{"formula": "Ni", "sg": "Fm-3m", "xc": "SCAN", "near-Fermi-level density of states (DOS, window half-width ≈ 0.2 eV) [states/eV per atom]": 1.143, "⟨vF⟩ [10⁵ m/s]": 3.741, "spin polarisation of the electronic states near the Fermi level [%]": -75.69, "maximum atom-resolved spin moment [μ_B]": 0.895, "experiment": "ordered moment = 0.6 μB (for Ni, reduced to saturation at 0 K)"}
{"formula": "Be2MgZn2O5", "sg": "Cm, monoclinic", "case": "-3% biaxial strain parallel to (001)", "xc": "CHGNet 0.3.0 (machine-learned potential)", "strain energy [meV per atom]": 8.326, "average in-plane stress (tensile positive) [GPa]": -4.688}
{"formula": "Eu2GaAl3", "sg": "R-3m, rhombohedral", "case": "-0.75% biaxial strain parallel to (0001)", "xc": "DFT (PBEsol)", "maximum atom-resolved spin moment [μ_B]": 6.525, "strain energy [meV per atom]": 1.182, "average in-plane stress (tensile positive) [GPa]": -1.091}
{"formula": "L10 CuNi", "sg": "P4/mmm", "case": "+2% uniaxial strain along [100]", "xc": "DFT (PBE)", "volume [A^3/atom]": 11.6}
{"formula": "SnSeTe", "sg": "P63mc, hexagonal", "xc": "r2SCAN+rVV10", "volume [A^3/atom]": 27.9}
{"formula": "Y2GaAl3N6", "sg": "Cm, monoclinic", "xc": "DFT-LDA", "calculated smallest valence-to-conduction band gap at the same k-point [eV]": 2.237}
{"formula": "Cs4HfSnCl12", "sg": "R-3m, rhombohedral", "xc": "DFT (PBE)", "volume [A^3/atom]": 34.1}
{"formula": "BaFe2HfO6", "sg": "R32", "xc": "DFT (PBEsol)", "magnetic moment per atom [Bohr magnetons per atom]": 0.61}
{"formula": "IrNiGe2", "sg": "Pmn21, orthorhombic", "case": "-1% biaxial strain parallel to (001)", "xc": "PET-OMat-S (machine-learned potential)", "volume [A^3/atom]": 14.9}
{"formula": "In2Ge2O7", "sg": "Fd-3m", "case": "+1% biaxial strain in the (110) plane", "xc": "DFT (r2SCAN)", "strain energy [meV per atom]": 2.273, "average in-plane stress (tensile positive) [GPa]": 3.428}
{"formula": "GeSiO4", "sg": "Pc, monoclinic", "xc": "DFT (PBEsol)", "volume [A^3/atom]": 15.3}
{"formula": "BeCd2HgTe4", "sg": "Pmm2, orthorhombic", "xc": "MACE-MPA-0+D3(BJ) (machine-learned potential)", "volume [A^3/atom]": 31.5}